According to DFT (r2SCAN), InAlN2 (I-42d) has a ΔEf of -0.8 eV/atom.
According to DFT (r2SCAN), CrIrSi2 (P2_1/c) has a ΔEf of -0.5 eV/atom.
At the DFT (r2SCAN) level, Mn4Cu (I4/mmm) shows a bulk modulus B of 92 GPa.
At the DFT (r2SCAN) level, FeSi2 (Pnma) shows a volume of 12 Å^3/atom. In the lab, FeSi2 (P4/mmm) shows a volume of 12.47 Å³/atom (diffraction).
According to diffusion Monte Carlo on cohesion (with LDA's fixed nodes), Mg3SbN (Pm-3m) has a DMC cohesive energy of 3.10 eV/atom.
According to DFT (r2SCAN), the (001) surface of safflorite (CoAs2) (Pnnm) (no spin) has a work function Φ of 4.7 eV.
According to DFT (r2SCAN), Sm4EuNi3C (Cmcm) (remark: 4f moments left out) has a magnetic moment of 0.0 μB per atom.
At the DFT (r2SCAN) level, FeHf2ZrN5 (Cmcm) shows a largest site-resolved magnetic moment of 3.59 Bohr magnetons, a spontaneous magnetization of 0.00 T, a magnitude of the spin polarization at the Fermi level of 0.00 % and an energy change from FM to the most stable non-FM ordering of -18 meV per magnetic atom.
At the DFT (r2SCAN) level, ScMgCBr (10-10) (P6_3mc) shows a surface energy per unit area of 0.8 J m⁻².
According to HSE06 with spin-orbit coupling, Pb2PoS (R-3m) has a theoretical E_gap of 0.0 eV.
According to hybrid DFT (HSE06), rock-salt AgBr (Fm-3m) has a theoretical E_gap of 2.0 eV. In experiments on it, the band gap is 2.81 eV (approximate).
According to r2SCAN+rVV10, CuZnSiPSe2 (I-42d) has a ΔEf of -0.4 eV/atom.
At the DFT (r2SCAN) level, ScBe4C2N (R-3m) shows a mass per unit volume of 3.03 g/cm^3, an E_compound − E_competing phases of 210 meV/atom and an atomisation energy per atom of 5.46 eV/atom.
According to r2SCAN+DMFT at 600 K with a fixed double counting, paramagnetic, Mo15S19 (P6_3/m) has a DMFT spectral gap in the paramagnetic state of 0.0 eV, an effective mass enhancement from dynamical mean-field theory of 1.10, a Sommerfeld coefficient γ per formula unit from DMFT of 42.2 mJ/(mol K²), a largest single-axis instantaneous local moment from dynamical mean-field theory of 1.73 Bohr magnetons and a max. long-lived local moment mz (DMFT, PM phase) of 0.13 Bohr magnetons.
According to DFT (r2SCAN), Remeika phase Ca3Rh4Sn13 has a volume of 23 Å^3/atom.
According to r2SCAN+rVV10, Rh3Te4 (R-3) (no spin) has a volume of 24 Å^3/atom.
At the r2SCAN+U level, MgScGaO4 (P4_122) shows a theoretical smallest valence-to-conduction band separation at the same k-point of 4.86 eV.
At the DFT (r2SCAN) level, CaSO4 (I41/a) shows a mass per unit volume of 3.31 g/cm^3 and an atomisation energy per atom of 5.07 eV/atom. Experimentally, CaSO4 (Cmcm) has a cohesive energy of 2887.8 kJ/mol, or 4.9883 eV per atom (298.15 K, enthalpy of atomisation at 298 K). Experimentally, CaSO4 (anhydrite, Cmcm) has a density of 3 g/cm³ (from specific gravity).
At the DFT (r2SCAN) level, ZrTiMn4 (P6_3mc) shows a bulk modulus B of 83 GPa.
According to r2SCAN+D4, ScOBr (P2_13) has a volume of 16 Å^3/atom. Experiment gives ScOBr (Pmmn) a volume of 20.36 Å³/atom (293 K, diffraction).
According to r2SCAN+rVV10, ZrSnW2N6 (P4/mmm) has a ΔEf of -0.5 eV/atom.
According to hybrid DFT (HSE06), Sb2Te2S (R-3m) has a theoretical E_gap of 0.5 eV.
According to a photovoltaic cell's simulation (drift-diffusion, with HSE06's gap and AMSET on r2SCAN's bands), MgGeP2 (Pna21) (light: 450, lifetime: 1, gap: HSE06, bands: semilocal) has a ηPV (450 nm laser illumination) of 46.8 %, an open-circuit photovoltage under laser excitation at 450 nm of 1.55 V, a short-circuit current per unit incident power under 450 nm laser illumination of 356 mA/W and a PV cell fill factor under monochromatic laser light at 450 nm of 85 %.
According to DFT (r2SCAN), BiGaO3 (P4mm) has a mass per unit volume of 8.46 g/cm^3, an E_compound − E_competing phases of 35 meV/atom and an atomisation energy per atom of 4.40 eV/atom.